We ran DFT (PBEsol) on TiSnO4 in Pmma (superlattice period 2 + 2) and found that its mean electronic relative permittivity is 5.260 and its long-wavelength refractive index (mean over directions) is 2.293.

When Al0.5Ga0.5N (alloy, P63mc) is measured, the electronic permittivity is 4.4 (film, in the basal plane, infrared ellipsometry). When ordered Al0.5Ga0.5N in P3m1 (superlattice period 2 + 2) is calculated with DFT (PBEsol), the mean electronic relative permittivity is 5.135, the long-wavelength refractive index (mean over directions) is 2.266 and the birefringence (extraordinary less ordinary index) is 0.038.

As measured, NaCl (Fm-3m) has an electronic permittivity of 2.25 (NaCl structure, square of refractive index) and a refractive index of 1.5 (visible). When NaCl is calculated with DFT (r2SCAN), the mean electronic relative permittivity is 2.422, the long-wavelength refractive index (mean over directions) is 1.556 and the birefringence (extraordinary less ordinary index) is 0.000.

In experiments on CsCl (Fm-3m), the refractive index is 1.534 (rock-salt, at 589 nm, high-temperature phase). In experiments on CsCl (Pm-3m), the electronic permittivity is 2.6. When rock-salt CsCl in Fm-3m is calculated with DFT (PBEsol), the mean electronic relative permittivity is 2.501, the long-wavelength refractive index (mean over directions) is 1.581 and the birefringence (extraordinary less ordinary index) is 0.000.

We ran DFT (PBE) on KNaTaNbO6 in R3 (superlattice period 1 + 1) and found that its mean electronic relative permittivity is 5.271, its long-wavelength refractive index (mean over directions) is 2.296 and its birefringence (extraordinary less ordinary index) is -0.062.

When GeO2 (P42/mnm) is measured, the electronic permittivity is 4.1 (in the basal plane). When GeO2 (hexagonal, P3121) is measured, the size of the birefringence is 0.04. When GeO2 (quartz, P3121) is measured, the refractive index is 1.735. We ran DFT (PBEsol) on GeO2 in I41/amd and found that its mean electronic relative permittivity is 4.036, its long-wavelength refractive index (mean over directions) is 2.009 and its birefringence (extraordinary less ordinary index) is 0.012.

We ran DFT (PBE) on Cs2Na2TeS in P21/m (superlattice period 2 + 2) and found that its mean electronic relative permittivity is 4.131 and its long-wavelength refractive index (mean over directions) is 2.032.

Experimentally, WSe2 (P63/mmc) has a refractive index of 4.5 (at 589 nm, only one index listed). We ran PBE+D3(BJ) on 2H-WSe2 in P63/mmc and found that its mean electronic relative permittivity is 13.09 and its long-wavelength refractive index (mean over directions) is 3.618.

Experiment gives AlN (P63mc) an electronic permittivity of 4.6 and a refractive index of 2.2. We ran DFT (PBE) on AlN and found that its mean electronic relative permittivity is 4.474, its long-wavelength refractive index (mean over directions) is 2.115 and its birefringence (extraordinary less ordinary index) is 0.052.

As measured, Y2O3 (Ia-3) has an electronic permittivity of 3.7 (from n squared). We ran DFT (PBEsol) on hexagonal Y2O3 in P-3m1 and found that its mean electronic relative permittivity is 4.477.

Experimentally, WS2 (P63/mmc) has a refractive index of 2.44 (layered, uniaxial, at 1550 nm, along c, spectroscopic ellipsometry). Experimentally, WS2 (3R, R3m) has an electronic permittivity of 6.8 (along c, from reflectance at 0.83 um, at liquid-nitrogen temperature). When WS2 in P63/mmc is calculated with PBE+D3(BJ), the mean electronic relative permittivity is 11.61 and the long-wavelength refractive index (mean over directions) is 3.407.

We ran DFT (PBEsol) on Th2N2BrCl in P21/m (superlattice period 2 + 2) and found that its mean electronic relative permittivity is 6.390 and its long-wavelength refractive index (mean over directions) is 2.528.

When HfTiO4 in Pmma (2 + 2 superlattice) is calculated with DFT (PBE), the mean electronic relative permittivity is 5.297.